formula  symmetry  case  theory  remark  result  observed
ZrRh2Pd2  Cmmm  -  r²SCAN  -  crystallographic density Dx 11.02 g cm⁻³; E_hull (compound itself excluded from the hull) 6 meV per atom; E_coh per atom 5.59 eV/atom; DOS at EF 0.74 per eV per atom  -
monoclinic SrFeIr3In2Ge4  Cm  neutral Sr vacancy  r²SCAN  -  M_tot(with vacancy) − M_tot(pristine) 0.13 μB  -
orthorhombic MoCoSi  Ama2  -  r²SCAN  -  ΔHf -0.5 eV/atom  -
Ba2Ca13Pt6In3  C2/m  -  PBEsol  -  bulk elastic modulus 39 GPa  -
orthorhombic Na2MgO2  Ibam  -  r²SCAN  -  crystallographic density Dx 2.56 g cm⁻³; E_hull (compound itself excluded from the hull) 75 meV per atom; E_coh per atom 3.84 eV/atom  -
monoclinic Mn3Pd6Bi  C2/m  -  r²SCAN  -  maximum on-site magnetic moment 4.19 μB; μ_0M_s 0.00 T; abs(P(EF)) 0.00 %; energetic preference for ferromagnetism over the lowest-lying alternative ordering -133 meV per magnetic atom  -
stishovite (SiO2)  P42/mnm  -  r²SCAN  -  shear modulus μ 226 GPa; Young's modulus of elasticity 547 GPa  shear modulus 220 GPa (stishovite, 298 K, Voigt-Reuss-Hill average), Young's modulus 531 GPa (ultrasonic sound velocities)
Zn8Ti6V6N9  P-3  (0001) surface  r²SCAN  on (0001), next to Zn  kinetic barrier to dissociative adsorption of H2 gas with the r2SCAN meta-GGA 1.16 eV; transition-state energy ETS for dissociative adsorption of H2 (r²SCAN) 1.16 eV; energy of dissociatively adsorbed H2 with adjacent fragments, using the r²SCAN functional 0.38 eV  -